Within revPBE, Ag2PdSn (space group Pm) (remark: doubtful: it includes the strain energy of another functional's geometry) is found to have an E_f of -0.12 eV per atom.

Within rev-vdW-DF2, MnNi2SnS6 (space group Cm) (+3% biaxial strain in the (001) plane) is found to have a mean atomic volume of 17.6 Å^3/atom.

tetragonal ordered MgZr0.5Ti0.5O3 (space group I4/m) was studied in PBEsol (remark: doubtful), where its directionally averaged hole effective mass (harmonic mean) equals 0.724 mₑ.

Al4Te2SeS (space group P3m1) (-1.6% biaxial strain in the (0001) plane) was studied in PET-OMat-S+D3(BJ) (machine-learned potential), where its mean atomic volume equals 25.9 Å^3/atom.

trigonal BaAlSiH (space group P3m1) (ε_biax = +3% in the (10-10) plane, all other strains zero) was studied in PBE, where its elastic strain energy equals 12.29 meV atom⁻¹ and its average in-plane stress (σxx + σyy)/2 (tensile > 0) equals 3.071 GPa.

Within MACE-MPA-0 (machine-learned potential), rock-salt NaBr (space group Fm-3m) is found to have a mean atomic volume of 27.6 Å^3/atom. Experiment gives it a volume of 26.65 Å³/atom (305 K, diffraction).

tetragonal Fe3Pt2Ni3 (space group P4mm) (-4.5% [110] uniaxial strain, lateral dimensions fixed) was studied in EAM (force field), where its elastic strain energy equals 24.15 meV atom⁻¹ and its uniaxial normal stress (compression negative) equals -16.06 GPa.

MoC (space group Cmcm) (on the lattice of MoB) was studied in LAK, where its electronic density of states near the Fermi level (within about 0.2 eV) equals 0.419 states/eV per atom and its average band velocity magnitude at EF equals 5.838 10⁵ m/s.

Within r2SCAN, orthorhombic ScAlNb2O8 (space group C222) (ε_biax = +3.6% in the (010) plane) is found to have a mean atomic volume of 12.7 Å^3/atom.

rhombohedral ordered GaP0.2As0.8 (space group R3m) was studied in LDA, where its E_f equals -0.34 eV per atom.

tetragonal TiSi2C3 (space group I-4m2) was studied in r2SCAN, where its C13 equals 135.9 GPa, its C33 equals 343.6 GPa and its C44 equals 83.08 GPa.

Within r2SCAN, tetragonal ordered Sc0.5Al0.5N (space group I4_1/amd) (remark: doubtful: it includes the strain energy of another functional's geometry) is found to have an energy relative to the R-3m phase of 46.72 meV atom⁻¹.

Within AM05, rhombohedral B5P3As2 (space group R3m) (+3% [0001] uniaxial strain) is found to have a computed Eg^dir of 2.521 eV.

Within PBEsol, trigonal ordered Ga0.5Al0.5As0.5Sb0.5 (space group P3m1) is found to have a unit cell dimension a of 4.175 Å, a c-axis lattice parameter of 6.884 Å, a mass density of 4.689 g cm⁻³ and a mean nearest-neighbor separation of 2.521 Å.

Within RPBE, cubic TaB (space group Fm-3m) (remark: without LO-TO splitting) is found to have a highest Γ-point phonon frequency of 573 cm⁻¹.

tetragonal ordered Sn0.5Ge0.25Si0.25O2 (space group I-4) was studied in HSE06, where its computed Eg^dir equals 3.423 eV.

Within HSE06@PBE, rhombohedral PbNb2O6 (space group R3) (ε_biax = -1% in the (0001) plane) is found to have a computed band gap of 4.58 eV.

Within r2SCAN, Si3C2Ge (space group Imm2) (-2% biaxial strain in the (001) plane) is found to have a mean atomic volume of 12.8 Å^3/atom.

orthorhombic Ti2MoAl5 (space group Pmm2) was studied in PET-OMAD-S (machine-learned potential), where its compression modulus equals 118 GPa.

tetragonal ordered Hf0.5Zr0.5O2 (space group P-4m2) (+1% [110] uniaxial strain) was studied in PBE, where its computed Eg^dir equals 4.267 eV.

NaSrIn3P4 (space group P-43m) (+3% biaxial strain in the (001) plane, other dimensions held) was studied in r2SCAN, where its elastic strain energy equals 16.00 meV atom⁻¹ and its average in-plane stress (σxx + σyy)/2 (tensile > 0) equals 2.904 GPa.

rhombohedral TiSiC2 (space group R3m) was studied in PET-OMAD-S (machine-learned potential), where its E_f equals -0.07 eV per atom.

Within AM05, Pt (space group Fm-3m) is found to have an electronic density of states near the Fermi level (within about 0.2 eV) of 1.743 states/eV per atom, an average band velocity magnitude at EF of 4.429 10⁵ m/s, a Hill shear modulus of 70.40 GPa, a Hill Young's modulus EH of 195.6 GPa, a C11 of 367.5 GPa and a C12 of 257.2 GPa. Experimentally, it has a shear modulus of 61 GPa (fcc), a Young's modulus of 170 GPa (fcc, 293 K), a C11 of 346.7 GPa (single crystal, 300 K) and a C12 of 251 GPa (fcc).

trigonal LaYO3 (space group P3m1) (ε_biax = -2.4% in the (11-20) plane) was studied in PBE (remark: without LO-TO splitting), where its highest Γ-point phonon frequency equals 491 cm⁻¹.